Computed values

SnGe4 (R3m), at 1.5 GPa; LDA; average volume per atom: 23.5 Å³ per atom
W5Mo4 (I4/mmm); r2SCAN; average volume per atom: 15.8 Å³ per atom
rhombohedral Nb2Cr3Mo (R-3m, no. 166); r2SCAN; average volume per atom: 14.6 Å³ per atom
hexagonal ordered Si0.5Sn0.5 (P-6m2, no. 187), at 1 GPa; PBEsol; average volume per atom: 26.4 Å³ per atom
monoclinic MgCd2SeSTe (Cm, no. 8), ε_biax = +1% in the (001) plane; vdW-DF2; average volume per atom: 31.8 Å³ per atom
Cs3AuBr2 (Immm); PET-OMat-S (machine-learned potential); average volume per atom: 50.9 Å³ per atom
w-BN (P63mc), +1% biaxial strain in the (11-20) plane; r2SCAN; average volume per atom: 6.0 Å³ per atom [lab value: unstrained BN (F-43m): volume 5.91 Å³/atom (diffraction)]
tetragonal ordered Hf0.5Ti0.5Al (P4/mmm, no. 123); PBEsol; average volume per atom: 17.1 Å³ per atom